Simulation summary

Q: What does GGA-PBEsol give for Na2BaSrB2O6 (No. 8)?
A: The calculated energy band gap is 3.7 eV.

Q: What does DD-PBE0 give for TlSrF3 (No. 221) (on the lattice of TlYbF3)?
A: The calculated energy band gap is 7.0 eV.

Q: What does HSE give for Sr2Sc2O5 (P4/mmm) (-2.25% biaxial strain in the (100) plane, other dimensions held)?
A: The calculated energy band gap is 3.6 eV.

Q: What does rSCAN give for MgCuInTe3 (No. 8)?
A: The calculated energy band gap is 0.8 eV.

Task: estimate the HSE result for BaEu4Y4 (I4/mmm).
Answer: calculated energy band gap 0.0 eV

Task: estimate the r²SCAN result for LaMgGa (No. 194).
Answer: calculated energy band gap 0.0 eV

Q: What does HSE06+D3(BJ) give for C6H11F6N2P (No. 14) (at 2 GPa)?
A: The calculated energy band gap is 6.1 eV.

Q: What does GW (G0W0@HSE06) give for RbIrS2 (No. 164)?
A: The calculated energy band gap is 2.5 eV.

Q: What does GGA-PBEsol give for Y2Ta2Rh3 (R-3m)?
A: The calculated energy band gap is 0.0 eV.

Q: What does HSE give for CsY2TlS4 (No. 187)?
A: The calculated energy band gap is 2.7 eV.

As measured, CsAu (Pm-3m) at ambient pressure has a band gap of 2.5 eV.
Q: What does GW (G0W0@PBE) give for CsAu (No. 221) (at 8 GPa)?
A: The calculated energy band gap is 1.1 eV.

Task: estimate the vdW-DF-cx result for K2MnFeC6N6 (Fm-3m).
Answer: calculated energy band gap 1.8 eV